According to HSE06, tetragonal ScTaP2 (space group No. 123) has a lowest optical-branch frequency at the BZ center (negative for an imaginary mode) of 104.4 1/cm.

At the MACE-MPA-0 (machine-learned potential) level, Ag2Ru5 (space group I4/mmm) (on the lattice of Ag2Cu5) (remark: without LO-TO splitting) shows a top zone-centre optical mode of 264 1/cm.

At the SOGGA level, tetragonal Pb2SeTe (space group No. 129) (+2.4% biaxial (001) strain at constant perpendicular cell length) shows a calculated E_gap of 0.4 eV. As measured, unstrained PbSe0.5Te0.5 (alloy, Fm-3m) has a band gap of 0.3 eV (300 K, optical gap).

At the optB86b-vdW level, K2NiF4-type calcium orthosilicate (remark: without LO-TO splitting) shows a top zone-centre optical mode of 735 1/cm.

According to evGW0@r2SCAN, rhombohedral Mg4STe3 (space group No. 160) has a calculated smallest valence-to-conduction band gap at the same k-point of 3.446 eV.

At the HISS level, monoclinic silicon(IV) oxide (space group No. 14) (-2.4% biaxial (001) strain at constant perpendicular cell length) shows a calculated E_gap of 8.7 eV. Experimentally, unstrained SiO2 (amorphous, fused silica) has a band gap of 9.0 eV (298 K).

According to r2SCAN, Y2PSb (space group P4/mmm) has a formation energy of -1.5 eV per atom.

At the PET-OMat-S (machine-learned potential) level, tetragonal Y4ZrAl5 (space group No. 123) shows a mean atomic volume of 23 A^3/atom.

At the r2SCAN level, tetragonal YZrInAl (space group No. 99) shows a formation energy of -0.4 eV per atom.

According to r2SCAN, tetragonal barium trisulfide (space group No. 113) (remark: without LO-TO splitting) has a top zone-centre optical mode of 468 1/cm.

According to PBEsol, Zn2Ga3AlO8 (space group R-3m) has an electron band mass of 0.26 m₀.

According to LDA, Rb2TeBr4I2 (space group I4/m) has a hole effective mass (harmonic mean over directions) of 1.006 m₀.

According to evGW0@r2SCAN, orthorhombic KNaC2N2 (space group No. 26) has a calculated E_gap of 10.2 eV.

At the r2SCAN level, orthorhombic InB4N5 (space group No. 44) shows a polycrystalline shear wave velocity of 6.482 km s⁻¹ and a Debye temperature from elastic wave velocities of 1097 K.

At the HSE06 level, orthorhombic TiHfGaAl (space group No. 47) shows a D(E) averaged from about 0.2 eV below to about 0.2 eV above EF of 0.500 states/eV per atom, a ⟨vF⟩ of 5.749 10⁵ m/s, a G_VRH of 78.14 GPa, a VRH Young's modulus of 192.5 GPa, a Poisson's ratio νH in the Hill approximation of 0.232 and a longitudinal wave velocity of the polycrystalline aggregate of 5.354 km s⁻¹.

According to r2SCAN, Hf3Si2 (space group P4/mbm) (+1% biaxial strain in the (001) plane, other dimensions held) (remark: without LO-TO splitting) has a top zone-centre optical mode of 399 1/cm.

At the PBEsol level, rhombohedral Ga5P3Sb2 (space group No. 160) (+2% isotropic strain within the (11-20) plane) shows a strain energy Es of 7.944 meV/atom and an avg. in-plane stress (+ = tension) of 2.720 GPa.

At the revTPSS level, orthorhombic NbVFe (space group No. 74) shows a D(E) averaged from about 0.2 eV below to about 0.2 eV above EF of 1.242 states/eV per atom.

At the r2SCAN level, orthorhombic MnPtNi4 (space group No. 65) shows a formation energy of -0.2 eV per atom.

According to HSE06, hexagonal LaPt3Zn2 (space group No. 191) has a D(E) averaged from about 0.2 eV below to about 0.2 eV above EF of 0.261 states/eV per atom.

At the GW (G0W0@r2SCAN) level, Na2ZrSe3 (space group C2/m) shows a calculated E_gap of 2.5 eV.

At the PBEsol level, tetragonal GdAuZn2Ga (space group No. 119) shows a calculated E_gap of 0.0 eV.

At the PET-OMAD-S (machine-learned potential) level, orthorhombic Ti2CuAl (space group No. 38) (remark: without LO-TO splitting) shows a top zone-centre optical mode of 390 1/cm.

At the r2SCAN level, BaCaBiPO6 (space group R3) shows a hole effective mass (harmonic mean over directions) of 1.652 m₀.

According to r2SCAN+D4, orthorhombic SrCa2O3 (space group No. 71) has a lowest optical-branch frequency at the BZ center (negative for an imaginary mode) of -192.8 1/cm, a ⟨ε∞⟩ of 3.529 and an orientationally averaged refractive index in the long-wavelength limit of 1.879.

According to LDA, hexagonal YAgO2 (space group No. 194) (under 8 GPa pressure) has a mean atomic volume of 15 A^3/atom.

According to r2SCAN, trigonal SnAs4Se7 (space group No. 164) (remark: doubtful: it includes the strain energy of another functional's geometry) has a formation energy of -0.1 eV per atom.

According to rVV10, orthorhombic SiGeCl4 (space group No. 31) (+3% biaxial (100) strain at constant perpendicular cell length) has a lowest optical-branch frequency at the BZ center (negative for an imaginary mode) of 11.02 1/cm.

At the r2SCAN level, GaAl2P2Sb (space group I-4m2) (at 2 GPa) shows a mean atomic volume of 23 A^3/atom.

According to r2SCAN+SOC, rhombohedral CuAuSn (space group No. 166) (cell parameters taken from CuInSn) has a D(E) averaged from about 0.2 eV below to about 0.2 eV above EF of 0.374 states/eV per atom.

According to PBEsol, tetragonal ZrTi3Au4 (space group No. 99) has a bulk resistivity at room temperature of 21 micro-ohm cm.

According to PBEsol, TaPt3 (space group P4/mmm) has a calculated E_gap of 0.0 eV.